RbBiB2O6 (Ama2) | r2SCAN | calculated VBM–CBM gap 1.79 eV
hexagonal gallium phosphide | HSE06 | calculated VBM–CBM gap 2.13 eV; vs experimental value: GaP (P63mc): band gap 2.19 eV (nanostructure, film, 10 K, photoluminescence excitation)
LiBaHS (P4/nmm, tetragonal) | r2SCAN | calculated VBM–CBM gap 3.42 eV
AgAlSiTe4 (I-4, tetragonal) | DD-RSH-CAM with spin-orbit coupling | calculated VBM–CBM gap 1.64 eV
BiInSe2S (R3m, rhombohedral) | HSE06+D3 | calculated VBM–CBM gap 1.11 eV
Ca4YO4N (I4/mmm, tetragonal) | HSE06 | calculated VBM–CBM gap 2.01 eV
Sb4Te3 (R-3m, rhombohedral) | HSE06 | calculated VBM–CBM gap 0.00 eV
Rb2Cd3SnBi4 (P-4m2, tetragonal) | r²SCAN+rVV10 | calculated VBM–CBM gap 0.00 eV